When SrSiF6 (R-3) is calculated with DFT-PBEsol, the computed direct gap Eg,dir is 7.528 eV.
We ran MGGAC on LaGaOSe2 (P4/nmm) and found that its computed direct gap Eg,dir is 1.609 eV.
We ran GW (G₀W₀@PBE) on ordered GeS0.5Se0.5 (Pmn2_1) (+0.8% biaxial strain parallel to (010)) and found that its computed direct gap Eg,dir is 1.571 eV. Measurements on unstrained GeS0.5Se0.5 (alloy, Pnma) find a smallest direct gap of 1.38 eV (polarised absorption and photoreflectance).
We ran SCAN+rVV10 on Pb5STe2Se2 (Imm2) and found that its computed direct gap Eg,dir is 0.519 eV.
We ran HSEsol on Mo2WSe4Te2 (P3m1) and found that its computed direct gap Eg,dir is 1.055 eV.
We ran HSE06+D3(BJ) on C40H24S2 (P-1) (pressure: 2 GPa) and found that its computed direct gap Eg,dir is 1.030 eV. Experimentally, C40H24S2 (P-1) has an optical gap of 1.81 eV (film, UV-vis absorption onset).
When CaB4O7 (Cmcm) (+3.6% biaxial strain parallel to (001)) is calculated with DFT-HSE06, the computed direct gap Eg,dir is 8.529 eV.
When InHg2RbTe4 (I222) is calculated with DFT (LDA), the computed direct gap Eg,dir is 1.094 eV.
We ran DFT-HSE06 on AlSc3In2N6 (Pm) and found that its computed direct gap Eg,dir is 2.693 eV and its reciprocal of the direction-averaged inverse hole effective mass is 0.429 mₑ.
We ran DFT-HSE06 on MgPb2ZnS4 (I-4) and found that its computed direct gap Eg,dir is 2.509 eV and its reciprocal of the direction-averaged inverse hole effective mass is 0.724 mₑ.
We ran PBEsol+D3(BJ) on downeyite (SeO2) and found that its computed direct gap Eg,dir is 3.622 eV.
When InSb3S2Te4 (Pm) is calculated with r²SCAN+D3(BJ), the computed direct gap Eg,dir is 0.855 eV.